Computed values

Experiment gives unstrained HgS (P3121) a highest zone-centre phonon of 342 cm⁻¹ (Raman and infrared spectroscopy).
Q: What does DFT-PBE give for wurtzite mercury sulfide (-1.2% uniaxial strain parallel to [11-20]) (remark: without LO-TO splitting)?
A: The maximum zone-center phonon frequency (no LO-TO splitting) is 266 cm^-1.

Task: estimate the DFT-PBE result for the hafnium zirconium titanium oxide Hf2ZrTiO8 (P-42m, no. 111).
Answer: calculated smallest direct gap 3.512 eV

In experiments on CrN (Fm-3m), the bulk modulus is 257 GPa (powder, 300 K, synchrotron X-ray diffraction in a large-volume press).
Q: What does DFT-PBEsol give for rock-salt chromium nitride (remark: not the ground state)?
A: The compression modulus is 220 GPa.

Task: estimate the DFT (LDA) result for CuAl4 intermetallic (Ccce, no. 68).
Answer: density of states within about 0.2 eV of the Fermi energy 0.337 states/eV per atom

Q: What does DFT (LDA) give for In2PAs (P-4m2) (remark: doubtful: the gap is so narrow that the bands may be crossed or inverted)?
A: The calculated band gap is 0.1 eV.

Q: What does DFT-PBE give for FeCo2 (P-3m1)?
A: The net magnetization is 2.0 μB/atom.

Q: What does DFT-PBE give for the hafnium zirconium nitride HfZr2N3 (Cmmm, no. 65) (remark: doubtful: it includes the strain energy of another functional's geometry)?
A: The E_f is -1.8 eV per atom.

Q: What does GFN1-xTB (tight binding) give for ordered Hf0.25Ti0.75O2 (C222, no. 21) (P = 8 GPa) (remark: doubtful)?
A: The hole effective mass m_h* harmonically averaged over directions is 2.818 mₑ.

As measured, unstrained MnC2O6 (C2/c) has a volume of 14.68 Å³/atom (diffraction).
Task: estimate the r2SCAN+D3(BJ) result for MnC2O6 (P21/c) (-1.2% biaxial strain in the (001) plane).
Answer: volume 13 Å³ per atom

Q: What does PBE+U give for the rubidium potassium vanadium oxide RbK2VO3 (P213, no. 198)?
A: The E_f is -1.9 eV per atom.

Task: estimate the SevenNet-0 (machine-learned potential) result for NiCuAl intermetallic (P3m1, no. 156).
Answer: lowest Γ-point phonon frequency excluding acoustic modes (imaginary reported as negative) 73.75 cm^-1

Q: What does AM05 give for normal spinel Mg2TiO4 (Fd-3m) (remark: doubtful)?
A: The conduction-band effective mass is 2.73 mₑ.

As measured, unstrained GaN (P63mc) has a band gap of 3.4 eV (bulk).
Q: What does PBEsol+D3(BJ) give for gallium nitride (+1.5% isotropic strain within the (0001) plane)?
A: The calculated band gap is 1.8 eV.

Task: estimate the PET-OMAD-S (machine-learned potential) result for natrite (sodium carbonate) (+3% biaxial (001) strain at constant perpendicular cell length).
Answer: strain energy 8.549 meV/atom and average of the two in-plane principal stresses (tension taken as positive) 3.647 GPa

Q: What does DFT-PBEsol give for ordered Sc0.625Al0.375N (R-3m, no. 166)?
A: The calculated smallest direct gap is 1.469 eV.

Task: estimate the SevenNet-0 (machine-learned potential) result for CeZrNi4 intermetallic (F-43m, no. 216).
Answer: volume 15 Å³ per atom